Calculated properties

We ran PET-OMat-S (machine-learned potential) on B3 ZnO (+1.5% biaxial strain parallel to (111)) and found that its lowest optical phonon frequency at Γ (imaginary shown as negative) is 346.6 cm⁻¹.
We ran SevenNet-l3i5 (machine-learned potential) on Ge1 O4 Zr1 (P4/mmm, #123) and found that its lowest optical phonon frequency at Γ (imaginary shown as negative) is -325.6 cm⁻¹.
We ran DFT-PBEsol on rhombohedral perovskite LaAlO<sub>3</sub> (under uniaxial strain of +2.25% in the [11-20] direction) and found that its lowest optical phonon frequency at Γ (imaginary shown as negative) is 62.63 cm⁻¹.
We ran rigid-ion Morse (force field) on Ba3Ti2SnO9 (Cmmm) and found that its lowest optical phonon frequency at Γ (imaginary shown as negative) is 94.21 cm⁻¹.
When Al7 P3 Sb4 (R3m, #160) is calculated with PET-MAD-S 1.6+D3(BJ) (machine-learned potential), the lowest optical phonon frequency at Γ (imaginary shown as negative) is 33.78 cm⁻¹.
When Co2 Ge1 Si1 (P2<sub>1</sub>, #4) (under uniaxial strain of +2.4% in the [001] direction) is calculated with PET-MAD-S 1.6+D3(BJ) (machine-learned potential), the lowest optical phonon frequency at Γ (imaginary shown as negative) is 117.8 cm⁻¹.
When Al2 Ga1 N3 (Immm, #71) (ε = +1.6% along [100], all other strain components zero) is calculated with DFT-PBEsol, the lowest optical phonon frequency at Γ (imaginary shown as negative) is 181.0 cm⁻¹, the direction-averaged optical dielectric constant is 6.028 and the static refractive index n(0) averaged over directions is 2.455. Measurements on Al2 Ga1 N3 (alloy, P63mc) find a refractive index of 2.176 (film, in the basal plane, prism coupling at 632.8 nm).
We ran Stillinger-Weber (force field) on Si-XII and found that its lowest optical phonon frequency at Γ (imaginary shown as negative) is 122.1 cm⁻¹.
When Mo1 S10 Sn4 (P-3m1, #164) is calculated with rVV10, the lowest optical phonon frequency at Γ (imaginary shown as negative) is -134.9 cm⁻¹.
We ran PET-OMat-S (machine-learned potential) on Ag2 Co1 Cu1 (Pmm2, #25) and found that its lowest optical phonon frequency at Γ (imaginary shown as negative) is 71.90 cm⁻¹.
We ran DFT-PBEsol on Cd1 Sn1 Te2 (C2/m, #12) (in the SnGeTe<sub>2</sub> lattice) and found that its lowest optical phonon frequency at Γ (imaginary shown as negative) is 69.74 cm⁻¹.
We ran DFT-PBE on TiSiO4 (P-421m) (on the lattice of GeSiO4) and found that its lowest optical phonon frequency at Γ (imaginary shown as negative) is 82.34 cm⁻¹, its direction-averaged optical dielectric constant is 5.761 and its static refractive index n(0) averaged over directions is 2.400.
We ran PBE+D3(BJ) on tetradymite-type Sb<sub>2</sub>SeTe<sub>2</sub> (under uniaxial strain of +1.2% in the [0001] direction) and found that its lowest optical phonon frequency at Γ (imaginary shown as negative) is 48.39 cm⁻¹.
When Cd5 Hg3 Te8 (Cm, #8) is calculated with PET-OMAD-S (machine-learned potential), the lowest optical phonon frequency at Γ (imaginary shown as negative) is 11.79 cm⁻¹.
When Be3 Cd1 Se2 Te2 (Pm, #6) is calculated with PET-OMAD-S (machine-learned potential), the lowest optical phonon frequency at Γ (imaginary shown as negative) is 46.46 cm⁻¹.
We ran PET-OMAD-S (machine-learned potential) on Nb7 V1 (P2/m, #10) and found that its lowest optical phonon frequency at Γ (imaginary shown as negative) is 67.94 cm⁻¹.
When a sheet of S1 Se3 W2 (-1% in-plane biaxial strain) is calculated with GFN1-xTB (tight binding), the lowest optical phonon frequency at Γ (imaginary shown as negative) is 92.77 cm⁻¹.
We ran DFT-PBE on γ-MoC (P-6m2, #187) (under uniaxial strain of -0.5% in the [0001] direction) and found that its lowest optical phonon frequency at Γ (imaginary shown as negative) is 526.8 cm⁻¹.
When Cs2AgSbI6 (P4/mmm) is calculated with MACE-MPA-0 (machine-learned potential), the lowest optical phonon frequency at Γ (imaginary shown as negative) is 10.51 cm⁻¹.
We ran EAM (force field) on AlCu (R-3m) (+2.4% uniaxial strain along [0001], other dimensions held) and found that its lowest optical phonon frequency at Γ (imaginary shown as negative) is 156.5 cm⁻¹.
When Hf1 Se4 Zr1 (P-4m2, #115) (under an applied pressure of 1 GPa) is calculated with PET-OMAD-S (machine-learned potential), the lowest optical phonon frequency at Γ (imaginary shown as negative) is -48.18 cm⁻¹.
We ran DFT-r2SCAN on AgAlS2 (P3m1) (+1% uniaxial strain along [1-100]) and found that its lowest optical phonon frequency at Γ (imaginary shown as negative) is 33.80 cm⁻¹, its direction-averaged optical dielectric constant is 6.793 and its static refractive index n(0) averaged over directions is 2.606. In experiments on unstrained AgAlS2 (chalcopyrite, I-42d), the refractive index is 2.3.
When As1 Ga4 P3 (P-4m2, #115) (-2.4% biaxial strain parallel to (001)) is calculated with DFT-PBEsol, the lowest optical phonon frequency at Γ (imaginary shown as negative) is 69.24 cm⁻¹.
When Cd4 S1 Se2 Te1 (C2/m, #12) is calculated with PET-OMAD-S (machine-learned potential), the lowest optical phonon frequency at Γ (imaginary shown as negative) is 31.53 cm⁻¹.
When C1 Cd3 Se1 (Pmmm, #47) is calculated with MACE-MPA-0 (machine-learned potential) (remark: doubtful: it relaxed to a cell whose proportions differ from the given one's by over 8%), the lowest optical phonon frequency at Γ (imaginary shown as negative) is -47.18 cm⁻¹.
When phenacite-type Ge<sub>3</sub>N<sub>4</sub> is calculated with DFT-PBE, the lowest optical phonon frequency at Γ (imaginary shown as negative) is 104.6 cm⁻¹, the direction-averaged optical dielectric constant is 5.201 and the static refractive index n(0) averaged over directions is 2.280. Measurements on Ge3N4 (Fd-3m) find a refractive index of 2.4 (Brillouin scattering combined with laser ultrasonics).
We ran DFT-PBEsol on Mn1 O6 Pb1 Sr2 (P-3m1, #164) (remark: not the ground state) and found that its lowest optical phonon frequency at Γ (imaginary shown as negative) is -131.9 cm⁻¹.
When MgIn2HfO6 (P-3m1) is calculated with DFT-PBEsol, the lowest optical phonon frequency at Γ (imaginary shown as negative) is 64.37 cm⁻¹, the direction-averaged optical dielectric constant is 4.904 and the static refractive index n(0) averaged over directions is 2.215.
When H1 Li1 (Fm-3m, #225) (under uniaxial strain of +1.5% in the [110] direction) is calculated with PBE+D3(BJ), the lowest optical phonon frequency at Γ (imaginary shown as negative) is 651.6 cm⁻¹.
When Si2GeN4 (P21/m) (+1% uniaxial strain along [010]) is calculated with DFT-PBEsol, the lowest optical phonon frequency at Γ (imaginary shown as negative) is 133.3 cm⁻¹.
We ran DFT-PBE on wurtzite GaN (P6<sub>3</sub>mc, #186) (-1.2% biaxial strain parallel to (11-20)) and found that its lowest optical phonon frequency at Γ (imaginary shown as negative) is 136.2 cm⁻¹, its direction-averaged optical dielectric constant is 5.887 and its static refractive index n(0) averaged over directions is 2.426. When unstrained GaN (P63mc) is measured, the electronic permittivity is 5.35. When unstrained GaN (hexagonal, P63mc) is measured, the refractive index is 2.33 (at 1240 nm, at 1 eV).
We ran PET-OMat-S (machine-learned potential) on Ge1 Pt2 Si1 Ti2 (P-4m2, #115) and found that its lowest optical phonon frequency at Γ (imaginary shown as negative) is 105.8 cm⁻¹.